Calculated properties

crystal; space group; case; theory; remark; result; experimental value
Cu2HgSe2SnTe2; Fmm2, no. 42; -; r2SCAN+rVV10; -; "shear modulus μ 20 GPa; Young modulus 53 GPa"; -
Te4V; P4/mcc, no. 124; Cl(i); r2SCAN+rVV10; -; "effective volume of one added chlorine atom 20.5 Å³; Δμ_tot of the cell upon incorporation of a single Cl atom 2.4 μ_B"; -
(20-21)-oriented Ga4Pd6Y surface; P-6m2, no. 187; -; r²SCAN; -; γ_surf 1.31 J/m^2; -
Lu3Si4; Immm, no. 71; elements: metals; r²SCAN; another defect is cheaper; minimum anti-site pair energy 4.56 eV; -
Mn8FeNi9Al18; C2/m; -; r²SCAN; -; "ρ_calc 5.49 g/cm³; decomposition energy ΔE_d (compound minus competing phases) 12 meV per atom; cohesive energy (E_coh) 4.29 eV atom⁻¹; D(E_F) 0.44 per eV per atom"; -
Na2SiO3; Cmc21; -; HSE06+D3; -; atomic volume 12.3 Å^3/atom; volume = 12.58 Å³/atom (diffraction)
BeCu2S4Sn; I-42m, no. 121; -; DD-r2SCANH with spin-orbit coupling; -; excess of the smallest direct bandgap over the fundamental bandgap at the DD-r2SCANH level 0.00 eV; -
Cu11Nb4Te16Tl; I-42m, no. 121; -; HSEsol; -; computed E_g 1.07 eV; -
(010)-oriented CdMgSe2 surface; Pmn2_1, no. 31; -; r2SCAN+rVV10; -; "electron affinity at the semilocal level 4.38 eV; depth of the valence band maximum below the vacuum level in semilocal DFT 6.30 eV"; -
margarosanite (Ca2O9PbSi3); -; -; r2SCAN+rVV10; -; atomic volume 12.9 Å^3/atom; volume = 13.24 Å³/atom (diffraction)
BiInSeS2; P21/m; -; HSE06; -; computed E_g 1.80 eV; -
AgScSe2; P-3m1, no. 164; -; HSE06; -; computed E_g 1.53 eV; -